DFT results

Task: estimate the vdW-DF-cx result for Cu5Co6Ga (Cmmm, No. 65).
Answer: density of states within about 0.4 eV of the Fermi level 1.143 states/eV per atom, spin polarisation near the Fermi level -70.78 % and largest spin moment on one atom 1.514 μB

Task: estimate the HSE06 hybrid DFT result for Ta2WMo6 (C2/m, No. 12) (-1% uniaxial strain along [001]).
Answer: density of states within about 0.2 eV of the Fermi level 0.385 states/eV per atom, energy relative to the unstrained cell 1.638 meV/atom and uniaxial stress, positive in tension -3.247 GPa

Q: What does DFT (PBEsol) give for MnFe14Al (Cmmm) (+1.5% uniaxial strain along [001], other dimensions held)?
A: The mean distance to the nearest neighbour is 2.418 Å, the shortest distance from Al to its first shell of neighbours is 2.423 Å and the longest distance from Al to its first shell of neighbours is 2.800 Å.

Task: estimate the TASK result for Ba2YAuO6 (P4/mmm, No. 123) (P4/mmm order with 67% unlike pairs).
Answer: calculated band gap 0.00 eV

Q: What does r2SCAN meta-GGA give for Hf2Pt2GaBi (Cm, No. 8)?
A: The energy relative to the I-42d order is -8.362 meV/atom.

Task: estimate the MACE-MPA-0 (machine-learned potential) result for CsTlCd2Sb2 (P-3m1, No. 164).
Answer: lowest optical phonon at the zone centre (negative if imaginary) 36.02 cm⁻¹

Q: What does r2SCAN meta-GGA give for V2NiRu7Si6 (Fmm2, No. 42)?
A: The volume is 12.5 Å³ per atom.

Task: estimate the r2SCAN meta-GGA result for TiNbSn2As2 (P4mm, No. 99) (+4.5% biaxial strain in the (001) plane, other dimensions held).
Answer: density of states within about 0.2 eV of the Fermi level 0.389 states/eV per atom, energy relative to the unstrained cell 62.23 meV/atom and mean in-plane stress, positive in tension 9.794 GPa

Task: estimate the DFT (PBEsol) result for MnFeNi2 (Pmmm) (+3% uniaxial strain along [001], other dimensions held) (remark: not the ground state).
Answer: mean distance to the nearest neighbour 2.448 Å, shortest distance from Ni to its first shell of neighbours 2.448 Å and longest distance from Ni to its first shell of neighbours 2.537 Å

Q: What does DFT (PBEsol) give for In3GaAl3N7 (R3m, No. 160)?
A: The hole mass (harmonic mean over directions) is 0.441 m_e.

Q: What does DFT (PBEsol) give for Zn5Ir6Al (Immm, No. 71)?
A: The volume is 13.4 Å³ per atom.

Q: What does r2SCAN meta-GGA give for AgCuZnGeTe4 (I-4) (+2% biaxial strain in the (001) plane, other dimensions held)?
A: The density of states within about 0.2 eV of the Fermi level is 0.084 states/eV per atom, the energy relative to the unstrained cell is 7.261 meV/atom and the mean in-plane stress, positive in tension is 1.960 GPa.

Q: What does MACE-MPA-0 (machine-learned potential) give for Co2CuPtRu2Si6 (Pm) (remark: doubtful: it relaxed to a cell whose proportions differ from the given one's by over 8%)?
A: The bulk modulus is 135 GPa.

Task: estimate the r2SCAN meta-GGA result for Rb4PtAs2 (R-3m) (at 3 GPa).
Answer: volume 34.9 Å³ per atom

Q: What does HSE06 hybrid DFT give for ordered Rb0.5Na2.5As (Immm, No. 71) (-1% biaxial strain in the (010) plane)?
A: The calculated band gap is 0.34 eV.

Q: What does r2SCAN meta-GGA give for rhodium germanide (F-43m, No. 216)?
A: The volume is 20.3 Å³ per atom.
Experiment gives RhGe (Pnma) a volume of 15.01 Å³/atom (diffraction).

Q: What does PET-OMat-S (machine-learned potential) give for YCoGa5 (P4/mmm, No. 123)?
A: The formation energy is -0.45 eV per atom.

Task: estimate the DFT-LDA result for VRu3 (Pm-3m, No. 221) (remark: doubtful: it includes the strain energy of another functional's geometry).
Answer: formation energy -0.06 eV per atom

Task: estimate the r2SCAN+D3(BJ) result for LiMgPt3Si (R3m, No. 160).
Answer: formation energy -0.82 eV per atom

Task: estimate the MS2 result for spinel tricobalt tetraselenide (Fd-3m, No. 227).
Answer: calculated band gap 0.00 eV

Q: What does r2SCAN meta-GGA give for ZrTa6C7 (C2/m)?
A: The volume is 11.4 Å³ per atom.

Q: What does PET-OMAD-S (machine-learned potential) give for In4Al3As4P3 (R3m, No. 160)?
A: The shear modulus (Hill average) is 30.94 GPa, the Young's modulus (Hill average) is 79.95 GPa, the elastic constant C11 is 111.1 GPa, the elastic constant C12 is 43.31 GPa, the elastic constant C13 is 36.52 GPa and the elastic constant C33 is 121.7 GPa.

Q: What does HSE06 hybrid DFT give for H-type La2Si2O7 (P-1) (+1.5% uniaxial strain along [010], other dimensions held)?
A: The calculated smallest direct gap is 6.792 eV.

Task: estimate the DFT (PBEsol) result for Ba2ZnBi2 (Ibam, No. 72) (remark: doubtful: the gap is so narrow that the bands may be crossed or inverted).
Answer: calculated smallest direct gap 0.294 eV

Task: estimate the r2SCAN+D3(BJ) result for Hf2VSe4Te2 (C2/m, No. 12) (at 3 GPa).
Answer: longest distance from Se to its first shell of neighbours 2.583 Å and change in volume -7.362 %

Task: estimate the SevenNet-l3i5 (machine-learned potential) result for Mo4WAl (C2/m, No. 12).
Answer: volume 15.8 Å³ per atom

Q: What does DFT (PBEsol) give for Ni2In-type MnNiSi (at 3 GPa)?
A: The net magnetic moment is 0.76 μB per atom.
As measured, MnNiSi (Pnma) at ambient pressure has a saturation moment per atom of 0.773 μB (300 K, at 20 kOe).

Task: estimate the r2SCAN meta-GGA result for Sr2CaGa2As4 (C2/m, No. 12) (-3.6% biaxial strain in the (001) plane, other dimensions held).
Answer: mean distance to the nearest neighbour 2.635 Å, shortest distance from Ca to its first shell of neighbours 2.908 Å and longest distance from Ca to its first shell of neighbours 3.243 Å

Task: estimate the r2SCAN+rVV10 result for R-phase bismuth ferrite (+1.8% shear strain between [1-100] and [11-20]) (remark: doubtful).
Answer: hole mass (harmonic mean over directions) 3.394 m_e

Q: What does HSE06 hybrid DFT give for Ga2F3 (C2/m) (at 4 GPa)?
A: The calculated band gap is 3.02 eV.

Task: estimate the PET-MAD-S 1.6 (machine-learned potential) result for In3BN2As2 (Pmm2, No. 25).
Answer: lowest optical phonon at the zone centre (negative if imaginary) -66.25 cm⁻¹

Task: estimate the r2SCAN meta-GGA result for Cs4Tl4Te4SeS (P-1, No. 2) (-0.75% biaxial strain in the (001) plane).
Answer: lattice constant a 8.248 Å, lattice constant b 8.587 Å, lattice constant c 9.868 Å, density 5.442 g/cm³, mean distance to the nearest neighbour 3.039 Å and shortest distance from S to its first shell of neighbours 2.639 Å